Calculated properties

- zinc telluride: DFT-r2SCAN formation energy -0.57 eV/atom [measured: formation enthalpy -119 kJ/mol (at 298 K)]
- schafarzikite-type NiSb<sub>2</sub>O<sub>4</sub>: r2SCAN+U formation energy -1.45 eV/atom
- CaCu4In (space group F-43m): DFT-r2SCAN formation energy -0.19 eV/atom
- CuIn<sub>3</sub>P<sub>2</sub>Te<sub>2</sub> (space group No. 115): r2SCANh formation energy -0.40 eV/atom
- KSbO3 (space group R-3): DFT-r2SCAN formation energy -1.78 eV/atom
- Sc3SbS2 (space group C2/c): DFT-r2SCAN formation energy -1.70 eV/atom
- ZrAsH (space group No. 187): DFT-r2SCAN formation energy -1.07 eV/atom
- KV(HPO4)(PO4) (space group Pc): r2SCAN+U formation energy -2.31 eV/atom
- Sc4In2O9 (space group P-3c1): DFT-r2SCAN formation energy -3.15 eV/atom
- Sc2OsPb (space group P4/mmm): DFT-r2SCAN formation energy -0.52 eV/atom
- Tb3ReB7 (space group Cmcm): DFT-r2SCAN formation energy -0.67 eV/atom
- Ga<sub>2</sub>AlAsSe<sub>3</sub> (space group No. 1): HSEsol formation energy -0.68 eV/atom
- SrAlGeF (space group P4/nmm): DFT-r2SCAN formation energy -1.90 eV/atom
- Sr<sub>2</sub>Sn (space group No. 62): r2SCAN+rVV10 formation energy -0.77 eV/atom
- Sr<sub>2</sub>LaNbO<sub>6</sub> (space group No. 14): DFT-r2SCAN formation energy -3.29 eV/atom
- YSc2Rh (space group Pnma): DFT-r2SCAN formation energy -0.53 eV/atom